First-principles data

compound	space group	experimental value	theory	average volume per atom [A^3/atom]
CsPd3Hg5	P6/mmm	-	r²SCAN	24
ErNi2Sn	P63/mmc	-	r²SCAN	17
MgZn2N2	Pmna	-	r²SCAN	12
trigonal Li2ZrF6	-	volume 11.09 Å³/atom (diffraction)	r²SCAN	11
AuMoS2	P-6m2	-	GGA-PBE	18
rock-salt LiH	-	volume 8.45 Å³/atom (diffraction)	r²SCAN	8
OsAl3	P63/mmc	-	GGA-PBE	16
K2PtBr6	P4/mnc	K2PtBr6 (Fm-3m): volume 30.80 Å³/atom (diffraction)	r2SCAN+rVV10	29
CaPb(BO3)2	R-3	-	HSE06+D3	11
Cs3As2Cl9	P-3m1	-	r2SCAN+rVV10	29
CsCl-type CsBr	-	-	r2SCAN+rVV10	39
Nd3Lu4Mg13	P4/mmm	-	r²SCAN	26
Cs2WO4	Pnma	-	r²SCAN	23
NiP	P63/mmc	NiP (Pbca): volume 12.72 Å³/atom (diffraction)	r²SCAN	12
Th3Cu4Sn4	Immm	-	r²SCAN	22
RuSi37	R3	-	r²SCAN	20
KH3F4	R3	KH3F4 (R-3c): volume 11.86 Å³/atom (diffraction)	r²SCAN	14
NaScSe2	R-3m	-	r2SCAN+rVV10	23
ThCoP	P63/mmc	-	r²SCAN	18
PbThF8	P-4	-	r2SCAN+rVV10	13
tetragonal BiOCl	-	volume 18.59 Å³/atom (diffraction)	r2SCAN+rVV10	19
HfSnO4	Cmmm	-	r2SCAN+rVV10	12
CuScSe2	C2/m	-	r²SCAN	21
AlB2-type ZrB2	-	volume 10.18 Å³/atom (diffraction)	GGA-PBE	10